PBE+U run on Ba2CrVO6 (Fm-3m) finished: magnetic moment = 0.00 Bohr magnetons per atom
DFT-PBEsol run on Li2NbOsO6 (R-3) finished: magnetic moment = 0.18 Bohr magnetons per atom
DFT-PBE run on cobalt chloride, isolated sheet, in-plane εxx = εyy = +3.6% finished: magnetic moment = 1.00 Bohr magnetons per atom
DFT-PBEsol run on Cd2MnZnTe4 (Cm), +3% uniaxial strain along [100] finished: magnetic moment = 0.62 Bohr magnetons per atom
DFT-r2SCAN run on rhodochrosite (manganese carbonate) (R-3c), -1.5% equibiaxial strain in (10-10) finished: magnetic moment = 0.00 Bohr magnetons per atom
revPBE run on CdTiH3F3 (Pmmm), ε_[010] = -2.4%, uniaxial finished: magnetic moment = 0.05 Bohr magnetons per atom
DFT-PBE run on NbWCo4 (F-43m) finished: magnetic moment = 0.14 Bohr magnetons per atom
PBE+D3(BJ) run on Mo2V2S5Se3 (P3m1) finished: magnetic moment = 0.14 Bohr magnetons per atom
DFT-r2SCAN run on Li3Ga3VO8 (C2/m) finished: magnetic moment = 0.07 Bohr magnetons per atom
DFT-PBE run on WCr3O8 (Pm), -1% equibiaxial strain in (001) (remark: doubtful: the k-mesh, or the interpolation on it, may be too coarse) finished: magnetic moment = 0.62 Bohr magnetons per atom
WC run on CsFeMo2O8 (P-3m1) finished: magnetic moment = 0.42 Bohr magnetons per atom
DFT-PBE run on MnCoGa2 (I4/mmm), ε_[001] = -1.5%, uniaxial finished: magnetic moment = 0.00 Bohr magnetons per atom [experiment: unstrained MnCoGa2 (Fm-3m): saturation moment per atom 0.335 μB (5 K, magnetometry)]
DFT-r2SCAN run on L10 NiFe (P4/mmm), -2% biaxial strain in the (001) plane finished: magnetic moment = 1.68 Bohr magnetons per atom [experiment: unstrained Fe0.5Ni0.5 (alloy, Fm-3m): saturation moment per atom 1.65 μB (magnetisation)]
DFT-PBE run on BaCo2Sb2 (P4/nmm) finished: magnetic moment = 0.12 Bohr magnetons per atom
PBE+U run on VRhO3 (R3c) finished: magnetic moment = 0.40 Bohr magnetons per atom
PW91 run on Ni3Fe (I4/mmm) finished: magnetic moment = 1.13 Bohr magnetons per atom [experiment: Ni3Fe (Cu3Au type, Pm-3m): saturation moment per atom 1.2 μB (0 K, ordered state)]
DFT-PBEsol run on Co3Cu3Al2 (R-3m) finished: magnetic moment = 0.37 Bohr magnetons per atom
DFT-PBE run on V3S4Se2 (P-3m1) finished: magnetic moment = 0.19 Bohr magnetons per atom
DFT-PBE run on FeZnSSe (Cm), +1.6% biaxial strain in the (001) plane finished: magnetic moment = 0.00 Bohr magnetons per atom
r2SCAN+rVV10 run on RuWO5 (I4mm) finished: magnetic moment = 0.21 Bohr magnetons per atom
DFT-PBEsol run on PdCo2MnNi4 (P-4m2) finished: magnetic moment = 1.12 Bohr magnetons per atom
mBJ run on NaFeSe2 (C2221) finished: magnetic moment = 0.00 Bohr magnetons per atom
DFT-PBEsol run on CoRhNiAl3 (P4mm), using the IrRhNiAl3 cell parameters finished: magnetic moment = 0.10 Bohr magnetons per atom
PBE+U run on Ba4NbV6O16 (I-43m) finished: magnetic moment = 0.41 Bohr magnetons per atom